Computed values

Crystal; Space group; Case; Functional; Calculated band-gap energy [eV]; lab value
Co2PtNi9; P4/mmm, #123; -; SCAN; 0.00; -
SnSSe; -; 2D form; HSE06; 1.65; -
moissanite-6H (SiC); -; (0001) in-plane biaxial strain of -0.8%; HSE06; 2.93; unstrained SiC (6H, P63mc): band gap = 3.0 eV (300 K)
Pb3GeSe4; P4/mmm, #123; -; r²SCAN; 0.43; -
SrAs2O6; P-31m, #162; -; PBEsol; 3.50; -
gamma-P3N5; -; -; HSE06@PBE; 4.11; P3N5 (amorphous): optical gap = 5.1 eV (film, approximate value)
Mg4SnGeSi2O12; P1; +2% biaxial strain in the (100) plane, other dimensions held; LDA; 2.64; -
SiZr2TiO8; P-4m2; -; PBEsol; 1.88; -
defect stannite ZnIn2Se4; I-42m; -; HSE06; 1.70; ZnIn2Se4 (I-42m): band gap = 1.82 eV (film, 293 K, optical absorption)
Mg2SnO4; Fd-3m, #227; cell parameters taken from Mg2GeO4; HSE06@PBE; 4.32; -
SrLaGaO4; I4mm; +0.75% biaxial strain in the (110) plane; PBEsol; 3.28; -
Sr2PdZnSi6; Cm, #8; at 10 GPa; rVV10; 0.00; -
ZrO2; P4_2/nmc, #137; uniaxially strained by +2% along [110]; r²SCAN; 4.47; unstrained ZrO2 (tetragonal, P42/nmc): band gap = 5.8 eV
gamma-CuI; -; (111) in-plane biaxial strain of +1%; PBE; 1.03; unstrained CuI (γ, cubic, F-43m): band gap = 3.12 eV (direct, at low temperature)
ScInH2F2; R3m, #160; cell parameters taken from ScAuH2F2; rev-vdW-DF2; 0.64; -
CdSnSbCl; Amm2, #38; -; AM05; 0.00; -
ordered CdTe0.5Se0.5; Cm, #8; under uniaxial strain of +3% in the [010] direction, other dimensions fixed; HSE06@PBE; 1.07; -
Lu2TaPO8; Cm, #8; -; PBE; 2.92; -
LaTaO4; P2/c; -; r²SCAN; 4.39; -
Al5InN6; P2/m, #10; -; PBEsol; 3.36; -
cubic SrTiO3; Pm-3m, #221; at 10 GPa; GW (G0W0@PBE); 3.44; SrTiO3 (Pm-3m) at ambient pressure: band gap = 3.2 eV (powder, photoelectrochemical photocurrent spectrum)
TiSiC2; P3m1; +1.5% biaxial strain in the (0001) plane, other dimensions held; RPBE; 1.10; -
Si3C; P-4m2, #115; +3.6% biaxial strain in (001), no Poisson relaxation; PBEsol; 0.00; -
CaGa; Cmcm; on the lattice of CaSi; rSCAN; 0.00; -